compound  space group  system  functional  remark  V/N [Å3/atom]  measured
Cu4Zn5  I4/mmm  -  PBEsol  -  13  -
B2 LuZn  Pm3̄m  -  CHGNet 0.3.0 (machine-learned potential)  -  21  volume 21.27 Å³/atom (diffraction)
C₁₄H₁₂F₄Br₂N₂  P2₁/c  -  r²SCAN+D3(BJ)  doubtful: the cell isn't fully relaxed  11  -
VBPO  P4/nmm  -  SevenNet-0 (machine-learned potential)  doubtful: it relaxed to a cell whose proportions differ from the given one's by over 8%  12  -
In₄AsSb₃  I4̄2m  -  PET-OMat-S (machine-learned potential)  -  35  -
huanzalaite (magnesium tungsten oxide)  -  -  SevenNet-0 (machine-learned potential)  -  11  volume 11.00 Å³/atom (diffraction)
ZrIr₂Au  P4/mmm  -  PET-OMAD-S (machine-learned potential)  -  16  -
Li₅BiO₅  C2/m  -  MACE-MPA-0 (machine-learned potential)  -  11  Li5BiO5 (Cm): volume 10.52 Å³/atom (diffraction)
V₂Pt₃S₄Se₆  P3m1  biaxial ε∥ = -1.5%, (0001) plane  r²SCAN+D3(BJ)  -  20  -
Pb₂Hf₂ZrO₈  C2/m  20 GPa  PET-OMat-S (machine-learned potential)  -  14  -
Cs2TaBr4I2  I4/mmm  -  PBEsol  -  36  -
Pb₂ErNbO₆  Fm3̄m  -  MACE-MPA-0 (machine-learned potential)  -  15  -
Pt₆Cu₈SnPb  P1̄  biaxial ε∥ = -1%, (001) plane  r2SCAN  -  14  -
AgCuPS₄  I4̄  biaxial ε∥ = -0.75%, (001) plane  PBEsol  -  21  -
Ga₅Al₃P₈  R3m  -  r2SCAN  -  20  -
Cu₃SbTe₄  I4̄2m  biaxial ε∥ = +2%, (001) plane  r2SCAN  -  28  -
orthorhombic-I hafnium dioxide  -  -  PBEsol  -  11  volume 11.04 Å³/atom (diffraction)
Cu₂AgAsSeS₃  Cm  -  PBEsol  -  20  -
Zr₂Al₂C₃  C2/m  -  MACE-MPA-0 (machine-learned potential)  -  13  -
Ta2InSe2S2  Cc  Cc order with 57% unlike pairs  r2SCAN  -  24  -
W3Pt  Pm-3n  -  PET-OMAD-S (machine-learned potential)  -  15  -
UPTe  I4/mmm  -  PET-OMat-S (machine-learned potential)  -  23  volume 23.85 Å³/atom (diffraction)
SrPdAuAsSb  P4/nmm  -  MACE-MPA-0 (machine-learned potential)  -  24  -
Ti₂I₅Br  Amm2  biaxial ε∥ = +2%, (001) plane  r²SCAN+D3(BJ)  -  36  -
NaAlS₂  P3̄m1  -  LDA  -  17  -
Cu₃Ga  Fm3̄m  -  r2SCAN  -  12  -
Mn₂Fe₂Al₇  C2/m  -  PET-OMat-S (machine-learned potential)  -  14  -
rock-salt TaC  Fm-3m  -2.4% biaxial strain in the (111) plane  HSE06  -  11  unstrained TaC (Fm-3m): volume 11.04 Å³/atom (diffraction)
RhPdO2  R-3m  -2.4% uniaxial strain along [0001]  SOGGA  -  12  -
InGeSb  R3m  -  LDA  -  26  -
nickel diselenide  P6₃mc  -  LDA  -  17  NiSe2 (Pa-3): volume 17.67 Å³/atom (diffraction)
Cs₂BaCdAs₂  P4̄m2  -  r2SCAN  -  38  -